Simulation summary

According to HSE06 hybrid DFT, HfGeO4 (P21212) has a calculated width of the largest electronic gap close to EF of 4.956 eV and a calculated gap between the highest occupied and lowest unoccupied levels of 4.956 eV.
At the HSE12s level, chalcopyrite zinc tin diarsenide (I-42d, tetragonal) shows a calculated width of the largest electronic gap close to EF of 0.785 eV and a calculated gap between the highest occupied and lowest unoccupied levels of 0.785 eV. When it is measured, the band gap is 0.7 eV.
According to GGA-PBEsol, Lu replacing In (LuIn) (site 1 of 2) in bixbyite diindium trioxide (Ia-3, cubic) (1-in-16 replacement) has a calculated width of the largest electronic gap close to EF of 1.176 eV and a calculated gap between the highest occupied and lowest unoccupied levels of 1.176 eV. In the lab, undoped In2O3 (Ia-3) shows a band gap of 2.7 eV.
At the HSE06 hybrid DFT level, Ba1 Cu2 O2 (I4_1/amd, tetragonal) shows a calculated width of the largest electronic gap close to EF of 2.608 eV and a calculated gap between the highest occupied and lowest unoccupied levels of 2.608 eV.
At the HSE06 hybrid DFT level, Cu2ZnSiS4 (Pmn21) shows a calculated width of the largest electronic gap close to EF of 2.658 eV and a calculated gap between the highest occupied and lowest unoccupied levels of 2.658 eV. When Cu2ZnSiS4 (Pmn21) is measured, the band gap is 3.25 eV (orthorhombic, wurtzite-derived).
According to HISS+SOC, Nb replacing Cu (NbCu) (site 1 of 2) in enargite-type copper selenophosphate (1-in-12 replacement) has a calculated width of the largest electronic gap close to EF of 1.029 eV and a calculated gap between the highest occupied and lowest unoccupied levels of 1.029 eV. When undoped Cu3PSe4 (Pmn21) is measured, the band gap is 1.4 eV (powder, 295 K, diffuse reflectance).
At the HSE06 hybrid DFT level, C replacing S (CS) (site 1 of 3) in Ag1 Cu2 P1 S4 (Pmn2_1, orthorhombic) (1-in-16 replacement) shows a calculated width of the largest electronic gap close to EF of 1.286 eV, a calculated gap between the highest occupied and lowest unoccupied levels of 0.893 eV, a net spin magnetisation per cell of 2 μB and a maximum spin magnetic moment on a single atom of 0.554 μB.
At the HSE06 hybrid DFT level, P replacing Te (PTe) (next to 2 Mg and 2 Zn) in Mg1 Se2 Te2 Zn3 (Cm, monoclinic) (12.5% P substitution) shows a calculated width of the largest electronic gap close to EF of 1.415 eV and a calculated gap between the highest occupied and lowest unoccupied levels of 0.000 eV.
According to evGW0@r²SCAN, vanadium replacing Zr in S4 Sn1 Zr1 (P2_1, monoclinic) (1-in-4 replacement) has a calculated width of the largest electronic gap close to EF of 0.992 eV and a calculated gap between the highest occupied and lowest unoccupied levels of 0.992 eV.
According to DD-RSH-CAM, Bi replacing P (BiP) in chalcopyrite zinc tin diphosphide (I-42d, tetragonal) (25% Bi substitution) has a calculated width of the largest electronic gap close to EF of 0.659 eV and a calculated gap between the highest occupied and lowest unoccupied levels of 0.659 eV. Experiment gives undoped ZnSnP2 (chalcopyrite, I-42d) a band gap of 1.45 eV.
At the HSE06 hybrid DFT level, Ga substituting for Zn in a sheet of SnZnSSe (1 in 9) (remark: doubtful: the run may have ended in a false, metastable or unconverged electronic or spin state) shows a calculated width of the largest electronic gap close to EF of 1.645 eV and a maximum spin magnetic moment on a single atom of 0.089 μB.
At the DD-r²SCANH level, P replacing N (PN) (site 1 of 4) in Al2 B5 N7 (C2, monoclinic) (3.57% P substitution) shows a calculated width of the largest electronic gap close to EF of 4.949 eV and a calculated gap between the highest occupied and lowest unoccupied levels of 4.949 eV.
At the HSE06 hybrid DFT level, F6 Ga1 In1 Mn1 (P312, trigonal) shows a calculated width of the largest electronic gap close to EF of 4.322 eV, a calculated gap between the highest occupied and lowest unoccupied levels of 4.322 eV and a maximum spin magnetic moment on a single atom of 4.647 μB.
At the r²SCAN0 level, trisilver phosphate (R3c, rhombohedral) shows a calculated width of the largest electronic gap close to EF of 3.070 eV and a calculated gap between the highest occupied and lowest unoccupied levels of 3.070 eV.
According to r2SCAN meta-GGA, a neutral P vacancy in TaPO5 (P4/nmm) (28-atom cell) has a calculated width of the largest electronic gap close to EF of 2.008 eV and a calculated gap between the highest occupied and lowest unoccupied levels of 0.247 eV.
According to HSEsol, As1 Mg8 O2 S5 (Cc, monoclinic) (intermediate pair configuration) has a calculated width of the largest electronic gap close to EF of 1.350 eV, a calculated gap between the highest occupied and lowest unoccupied levels of 1.350 eV, a net spin magnetisation per cell of 2 μB and a maximum spin magnetic moment on a single atom of 0.473 μB.